{"formula": "triclinic K8Ag8Bi7RhCl40", "sg": "No. 2", "xc": "HSEsol", "calculated band gap [eV]": 3.01}
{"formula": "tetragonal In2BiAs", "sg": "No. 115", "xc": "DFT-HSE06", "calculated band gap [eV]": 0.00}
{"formula": "tetragonal Ag2CuAsTe4", "sg": "No. 82", "xc": "DFT-HSE06", "calculated band gap [eV]": 0.00}
{"formula": "rhombohedral Sn2NbSb(PO4)6", "sg": "No. 146", "xc": "r2SCANh", "calculated band gap [eV]": 4.69}
{"formula": "akdalaite (Al5O7(OH))", "xc": "DFT-HSE06", "calculated band gap [eV]": 6.99}
{"formula": "tetragonal Al2GeTe", "sg": "No. 122", "case": "start: r²SCAN", "xc": "GW (G₀W₀@r2SCAN)", "calculated band gap [eV]": 1.88}
{"formula": "orthorhombic HoNiHg", "sg": "No. 63", "xc": "DFT-r2SCAN", "remark": "4f levels left out", "calculated band gap [eV]": 0.00}
{"formula": "monoclinic La4AgO7", "sg": "No. 12", "xc": "DFT-HSE06", "calculated band gap [eV]": 1.42}
{"formula": "tetragonal NiTaO4", "sg": "No. 109", "xc": "r2SCAN+U", "calculated band gap [eV]": 0.83}
{"formula": "monoclinic ZrO2", "sg": "P21/c", "xc": "DD-RSH-CAM with spin-orbit coupling", "calculated band gap [eV]": 6.16, "experiment": "band gap = 5.5 eV"}
{"formula": "triclinic Mg7Cd16Zn8VSe32", "sg": "No. 1", "xc": "r2SCAN+rVV10", "calculated band gap [eV]": 0.26}
{"formula": "orthorhombic Sr2SnSe4", "sg": "No. 40", "xc": "r2SCAN+rVV10", "calculated band gap [eV]": 2.40}